Calculations on Ge2SeTe (R3m) (R3m order with 55% unlike pairs) with vdW-DF2 (remark: doubtful: it includes the strain energy of another functional's geometry) yield an energy relative to the R3m order with 40% unlike pairs of -10.74 meV/atom.
With HSE06, we obtain for UFeS₃ (Cmcm, #63) (remark: doubtful: it relaxed to a cell whose proportions differ from the given one's by over 8%) a calculated band gap of 1.54 eV.
With PBEsol, we obtain for CsSrBi (P4/nmm, #129) (at 3 GPa) a volume of 41.7 Å³ per atom.
With r2SCAN, we obtain for Ba₃Sn₅ (Cmcm, #63) (+2% biaxial strain in the (001) plane) a lattice constant a of 11.33 Å, a lattice constant b of 9.310 Å, a lattice constant c of 11.11 Å, a density of 5.697 g/cm³, a mean distance to the nearest neighbour of 3.226 Å and a shortest distance from Ba to its first shell of neighbours of 3.488 Å. Measurements on Ba3Sn5 (Cmcm) find a = 10.995, b = 8.987, c = 11.176 Å (on the paper's own axes).
With r2SCAN, we obtain for Co₄CuSe₈ (F4̄3m, #216) (+2.4% uniaxial strain along [001], other dimensions held) a density of states within about 0.4 eV of the Fermi level of 0.533 states/eV per atom, an energy relative to the unstrained cell of 3.133 meV/atom and a uniaxial stress, positive in tension of 2.333 GPa.
With HSE06, we obtain for Pt2PdCo3 (P3m1) a calculated band gap of 0.00 eV.
Calculations on Mg₄Co₂NiZn (R3̄m, #166) with r2SCAN yield a formation energy of 0.08 eV per atom.
With rev-vdW-DF2, we obtain for MnTe₂ (Cmce, #64) (-0.8% biaxial strain in the (001) plane) an energy relative to the unstrained cell of 0.584 meV/atom and a mean in-plane stress, positive in tension of -0.405 GPa.
With HSE06+D3(BJ), we obtain for SeO₃ (P4̄2₁c, #114) (at 2 GPa) a calculated band gap of 4.28 eV.
With rSCAN, we obtain for Ta₃Nb₂WC₆ (P3m1, #156) a density of states within about 0.4 eV of the Fermi level of 0.358 states/eV per atom.
With r2SCAN+rVV10, we obtain for Nb₄MnCrB₄ (P4/m, #83) a volume of 11.3 Å³ per atom.
Calculations on SrCuAsF (P4/nmm, #129) with PET-MAD-S 1.6 (machine-learned potential) yield a lowest optical phonon at the zone centre (negative if imaginary) of 75.59 cm⁻¹.